ZrCrAgS<sub>4</sub> (space group P2/m, monoclinic), at the lattice parameters of AgCrZrSe<sub>4</sub> by PBEsol -> maximum site-projected spin moment 2.914 μB
Ru<sub>3</sub>YSi<sub>2</sub> (space group P6/mmm, hexagonal), -1% equibiaxial strain in (11-20) by PBEsol -> unit-cell parameter a 5.462 Å, cell length c 3.577 Å, density 7.977 g/cc, average nearest-neighbour interatomic distance 2.511 Å, min. Y–1NN distance 3.131 Å, maximum first-shell Y–neighbour separation r<sub>max</sub> 3.577 Å
Cu<sub>3</sub>CsS<sub>2</sub> (space group C2/m, monoclinic) by PBEsol+D3(BJ) -> atomic volume 17.8 Å3/atom
NiCo<sub>2</sub>Fe (space group R-3m, rhombohedral) by r²SCAN+rVV10 -> net magnetic moment μ 1.78 μB/atom
ordered Zr<sub>0.125</sub>Ti<sub>0.875</sub>N (space group P2/m, monoclinic) by revPBE (remark: doubtful: it includes the strain energy of another functional's geometry) -> ΔE<sub>f</sub> -1.55 eV/atom
Mg<sub>2</sub>SrAs<sub>2</sub> (space group P-3m1, trigonal) by r²SCAN -> density 3.799 g/cc, average nearest-neighbour interatomic distance 2.779 Å, unit-cell parameter a 4.411 Å, cell length c 7.421 Å, ⟨d⟩ from the Mg site to its 4 NNs 2.681 Å
ordered W<sub>0.5</sub>Mo<sub>0.5</sub>SSe (space group P-6m2, hexagonal), +3% biaxial strain in (0001), no Poisson relaxation by PET-OMAD-S+D3(BJ) (machine-learned potential) (remark: without LO-TO splitting) -> highest Γ-point phonon frequency 431 cm^-1
clinopyroxene MgGeO3 (space group C2/c), at 1.5 GPa by HSE06@PBE -> theoretical energy gap 4.21 eV; vs observed: MgGeO3 (Pbca) at ambient pressure: optical gap 5.68 eV (polycrystal, 295 K, diffuse reflectance)
Ni<sub>2</sub>PdPtSi<sub>4</sub> (space group Pm, monoclinic), -2% equibiaxial strain in (001) by PBE -> atomic volume 13.5 Å3/atom
ordered GeS<sub>0.5</sub>Se<sub>0.5</sub>, sheet by PET-MAD-S 1.6 (machine-learned potential) (remark: doubtful: it relaxed to a cell whose proportions differ from the given one's by over 8%) -> in-plane ⟨Y<sub>2D</sub>⟩ 27.26 N/m
Ta3IrO8 (space group P2/m) by r²SCAN (remark: doubtful: it includes the strain energy of another functional's geometry) -> ΔE<sub>f</sub> -2.44 eV/atom
L12 Al<sub>3</sub>Ti by PBEsol -> lowest zone-center optical phonon frequency (negative if imaginary) 262.2 cm^-1